Simulation summary

DFT-r2SCAN predicts that Sc16Ge15NbO56 (space group No. 166) (remark: the magnetic order is undecided) has a magnetization M of 0.01 μ_B/atom.

DFT-r2SCAN gives Ti16Sn3RuO40 (space group No. 1) a density of 4.82 g/cc, a decomposition energy ΔEd (compound minus competing phases) of 32 meV per atom and a crystal binding energy relative to isolated atoms of 6.38 eV/atom.

DFT-r2SCAN predicts that Rb2Ga2B2P4O16(OH)2 (space group No. 2) has a calculated bandgap energy of 5.77 eV.

DFT-r2SCAN gives TlLu7Y8O16(O2)8 (space group Cm) a magnetization M of 0.00 μ_B/atom.

DFT-r2SCAN gives ilmenite-type NiMnO3 (space group No. 148) a calculated smallest direct gap of 1.77 eV. Experiment gives NiMnO3 (rhombohedral, R-3) a band gap of 2.2 eV (nanostructure, UV-visible absorption).

r2SCAN+rVV10 predicts that TbZrSb (space group No. 139) has a density of 8.19 g/cc, a decomposition energy ΔEd (compound minus competing phases) of -24 meV per atom and a density of states at the Fermi level of 0.94 per eV per atom.

DFT-r2SCAN gives Co5B16 (space group Pmma) a magnetization M of 0.00 μ_B/atom.

r2SCAN+rVV10 predicts that CuAu-ordered In0.5Al0.5As(001) surface (space group No. 115) has an E_surf of 1.02 J m-2.

DFT-HSE06 predicts that Sr2Bi2Se5 (space group No. 164) has a calculated bandgap energy of 1.14 eV.

r2SCAN+rVV10 predicts that ordered BeSn0.5Si0.5As2(123) surface (space group No. 82) (remark: may be polar) has an E_surf of 1.13 J m-2.

DFT-r2SCAN predicts that Ho2MgTe4 (space group No. 227) (temperature: 300) has a maximum directional lattice thermal conductivity at 300 K from the Boltzmann transport equation with r2SCAN of 3.30 W/(m K), an isotopically pure average lattice thermal conductivity at 300 K (r2SCAN, BTE) of 3.33 W/(m K), a 4-phonon to total scattering rate ratio for heat-carrying modes (phonon BTE, r2SCAN, 300 K) of 13.9 %, a mean free path above which phonons carry half of the heat at 300 K (Boltzmann transport, r²SCAN) of 109.0 nm, a r2SCAN-BTE κl ∥ a at 300 K of 3.30 W/(m K) and a lattice thermal cond. κ_latt ∥ b (T = 300 K, r2SCAN, Boltzmann eq.) of 3.30 W/(m K).

RPBE predicts that Pd7Se4(001) surface (space group No. 18) has a DFT-RPBE adsorption energy E_ads of H of -0.16 eV, a DFT-RPBE adsorption energy E_ads of S of -0.22 eV and a RPBE adsorption energy difference E_ads(H) − E_ads(S) of 0.07 eV.

r2SCAN+rVV10 gives ordered ZnSe0.2S0.8 (space group No. 160) a bulk modulus B of 78 GPa.

DFT-r2SCAN predicts that ordered Ga0.5Al0.5N (space group No. 156) has a volume per atom of 10.9 Å3/atom.

DFT-r2SCAN gives freieslebenite AgPbSbS3 a volume per atom of 24.7 Å3/atom. Measurements on AgPbSbS3 (P21/c) find a volume of 23.86 Å³/atom (diffraction).

r2SCAN+rVV10 predicts that beta-Mg3As2 (space group P-3m1) has a density of 3.52 g/cc, a decomposition energy ΔEd (compound minus competing phases) of 20 meV per atom and a crystal binding energy relative to isolated atoms of 3.07 eV/atom. Experiment gives Mg3As2 (phase not stated) a density of 3.15 g/cm³ (298 K).

r2SCAN+rVV10 predicts that Tm3N2(0001) surface (space group No. 164) has an E_surf of 1.46 J m-2.

DFT-r2SCAN gives SrAg3Sb2 (space group No. 12) a volume per atom of 24.9 Å3/atom.

DFT-r2SCAN predicts that NiCoAs2S2 (space group No. 4) has a volume per atom of 14.9 Å3/atom.

DFT-HSE06 predicts that ordered Sb2Te2.5S0.5 (space group No. 8) has a calculated smallest direct gap of 0.36 eV.

r2SCAN+rVV10 gives the (0001) surface of rhombohedral NdOF (space group R-3m) (remark: 4f levels left out) a semi-local DFT electron affinity (EA) of 1.59 eV and a semilocal IP of 6.49 eV.

HSE06+D3 predicts that ZnAlON (space group No. 26) has a magnetization M of 0.00 μ_B/atom.

DFT-r2SCAN gives CaGa2Te4 (space group No. 66) a magnetization M of 0.00 μ_B/atom.

DFT-r2SCAN predicts that La2AlS (space group No. 63) has a bulk modulus B of 56 GPa.